HSE06 run on As5B4Ga in C2 finished: theoretical energy band gap = 1.6 eV
HSE06 run on Pm2SiO4Se in Pbcm (remark: 4f levels left out) finished: theoretical energy band gap = 3.7 eV
RPBE run on LiNi4Zn4GaGe2 in Imma (remark: −1.17 eV and −1.45 eV on other faces) finished: CO adsorption energy using the revised PBE functional of Hammer, Hansen and Nørskov = -1.11 eV
r²SCAN run on Pt2Ta in Immm finished: volume = 16 Å^3/atom; vs lab value: Pt2Ta (Cmcm): volume = 15.90 Å³/atom (diffraction)
r²SCAN run on AlO4V2 in P2/m finished: shear modulus μ = 117 GPa, Young's modulus = 279 GPa
r2SCAN+rVV10 run on BeCdS4Zn2 in I-42m finished: volume = 19 Å^3/atom
r2SCAN+rVV10 run on SSe2 in C2 finished: formation enthalpy = 0.0 eV per atom
r²SCAN run on Ge2MnZr2 in P4/mbm, (100) surface finished: E_surf = 1.6 J/m2
r²SCAN run on Th2N2Te in P-3m1 finished: formation enthalpy = -2.0 eV per atom
r²SCAN run on CeCoSi in Pnma finished: bulk modulus B0 = 98 GPa
r²SCAN run on N2TaW in R-3m finished: bulk modulus B0 = 333 GPa
r²SCAN run on AlGa2InO6 in C2/m, (100) surface finished: E_vac − E_VBM = 7.1 eV
r²SCAN run on Au3Co2Nb3 in P4mm (remark: the magnetic order is undecided) finished: magnetic moment = 0.4 μ_B/atom
r²SCAN run on N20Ti19 in P4/mmm finished: volume = 10 Å^3/atom
r2SCANh run on BrCd2PS2Zn2 in P2221, neutral cadmium monovacancy (V_Cd), Cd-rich limit finished: energy of formation = 2.2 eV
HSE06 run on Sr16Ge3As2Te7 in P1 finished: theoretical energy band gap = 1.6 eV